Computed values

Task: estimate the DFT-PBEsol result for Ca1 Mg2 Sb2 in P-3m1.
Answer: electron band mass 0.29 mₑ

Q: What does HSE06@PBE give for Cd2 Hg1 S3 in P3m1?
A: The calculated direct gap E_g,dir is 1.327 eV.

Q: What does PET-OMAD-S (machine-learned potential) give for alpha-Sn in Fd-3m?
A: The bulk elastic modulus is 42 GPa.
As measured, it has a bulk modulus of 42.6 GPa (α (diamond cubic)).

Task: estimate the DFT-PBE result for cubic BaSnO3 in Pm-3m (at a pressure of 20 GPa) (remark: without LO-TO splitting).
Answer: highest phonon wavenumber at q = 0 (without LO–TO splitting) 733 cm^-1
As measured, BaSnO3 (cubic perovskite, Pm-3m) has a highest zone-centre phonon of 723 cm⁻¹ (single crystal, LO3 mode, flux-grown, far-IR spectroscopy).

Q: What does DFT-PBEsol give for α-MgH2?
A: The bulk elastic modulus is 52 GPa.
Measurements on MgH2 (P42/mnm) find a bulk modulus of 43 GPa (give or take 2, at room temperature).

Q: What does DFT-PBEsol give for NaCl-type SrS (uniaxial strain ε = +0.5% along [001])?
A: The m_h* (harmonic average over directions) is 0.503 mₑ, the Hill shear modulus is 34.38 GPa, the Young's modulus (Voigt–Reuss–Hill average) is 84.65 GPa, the E(ε) − E(0) is 0.225 meV atom⁻¹ and the uniaxial stress (tension positive) is 0.574 GPa.

Q: What does PET-OMat-S (machine-learned potential) give for C1 Hf1 N1 Ti1 in P4/mmm?
A: The Hill shear modulus is 173.7 GPa, the Young's modulus (Voigt–Reuss–Hill average) is 421.8 GPa, the elastic constant C11 is 493.4 GPa, the elastic constant C12 is 167.6 GPa, the elastic constant C13 is 106.5 GPa and the elastic constant C33 is 470.1 GPa.

Q: What does DFT-PBEsol give for Al1 Ba1 H1 Si1 in P3m1?
A: The Hill shear modulus is 41.31 GPa, the Young's modulus (Voigt–Reuss–Hill average) is 98.59 GPa, the elastic constant C11 is 136.1 GPa, the elastic constant C12 is 33.34 GPa and the elastic constant C13 is 27.60 GPa.

Task: estimate the DFT-PBEsol result for Cu2 La1 in P6/mmm (uniaxial strain ε = +1.6% along [0001]).
Answer: ⟨ε_⊥⟩ -0.423 %

Task: estimate the DFT-PBEsol result for α-Ta2C in P-3m1.
Answer: elastic constant C33 526.2 GPa, elastic constant C44 138.9 GPa, ν_VRH 0.267, longitudinal wave velocity of the polycrystalline aggregate 5.581 km/s, transverse elastic wave velocity in the polycrystal 3.147 km/s and Debye characteristic temperature from elastic data 436.7 K

Q: What does DFT-PBEsol give for ordered Sn0.5Si0.5O2 in I41/amd (remark: doubtful)?
A: The atomic volume is 10.7 Å³/atom.

Q: What does DFT-PBEsol give for Hf3Ge in Pm-3n (remark: without LO-TO splitting)?
A: The highest phonon wavenumber at q = 0 (without LO–TO splitting) is 219 cm^-1.

Q: What does r2SCAN+D3(BJ) give for rock-salt AgBr in Fm-3m?
A: The atomic volume is 23.6 Å³/atom.
Experiment gives it a volume of 24.07 Å³/atom (diffraction).

Q: What does MEAM (force field) give for CsCl-type PdCu (biaxial ε_∥ = -2.4%, (001) plane)?
A: The atomic volume is 12.7 Å³/atom.
Measurements on unstrained PdCu (Pm-3m) find a volume of 13.34 Å³/atom (diffraction).

Q: What does DFT-r2SCAN give for Pd in Fm-3m (+0.75% biaxial strain in the (001) plane)?
A: The N(E) within ~0.2 eV of E_F is 2.058 states/eV per atom, the avg. Fermi velocity v_F is 2.917 10⁵ m/s, the ħω_p (directional average) is 7.270 eV, the unscreened plasma energy in the basal plane is 7.273 eV, the c-axis Drude plasma frequency is 7.264 eV and the directionally averaged resistivity–mean free path product is 4.457 10⁻¹⁶ Ω m².
In experiments on unstrained Pd (Fm-3m), the plasma energy is 6.5 eV (crystalline, Drude fit), the plasma energy is 5.5 eV and the plasma energy is 5.67 eV (from infrared Drude fit, optical).

Q: What does DFT (LDA) give for L12 TaIr3 in Pm-3m?
A: The N(E) within ~0.2 eV of E_F is 0.361 states/eV per atom and the avg. Fermi velocity v_F is 6.238 10⁵ m/s.

Q: What does DFT-r2SCAN give for AlB2-type YB2 in P6/mmm (-1% uniaxial strain along [11-20]) (remark: without LO-TO splitting)?
A: The highest phonon wavenumber at q = 0 (without LO–TO splitting) is 635 cm^-1.

Q: What does mBJ give for NaInO2 in R-3m (+1% uniaxial strain along [0001])?
A: The electron band mass is 0.43 mₑ.

Q: What does rev-vdW-DF2 give for zinc-blende InP?
A: The m_h* (harmonic average over directions) is 0.071 mₑ.
In the lab, InP (F-43m) shows a hole mass of 0.4 m_e (averaged).

Task: estimate the PET-MAD-S 1.6 (machine-learned potential) result for In in Im-3m.
Answer: atomic volume 26.4 Å³/atom
Experimentally, In (I4/mmm) has a volume of 26.02 Å³/atom (diffraction).

Q: What does DFT-PBE give for ordered ZnS0.5Te0.5 in P3m1 (biaxial ε_∥ = +1%, (0001) plane)?
A: The E(ε) − E(0) is 1.306 meV atom⁻¹ and the average in-plane normal stress (+ tensile, − compressive) is 1.050 GPa.

Task: estimate the DFT (LDA) result for hcp Cd (at a pressure of 4 GPa).
Answer: atomic volume 19.3 Å³/atom
In experiments on Cd (P63/mmc) at ambient pressure, the volume is 21.59 Å³/atom (diffraction).

Task: estimate the DFT-PBEsol result for Ge1 Ni1 Ti1 in F-43m (in the TiPtGe lattice).
Answer: net spin moment 0.00 μ_B/atom

Task: estimate the MS2 result for As1 B2 Sb1 in P-4m2 (biaxial ε_∥ = +3%, (100) plane).
Answer: calculated band-gap energy 0.84 eV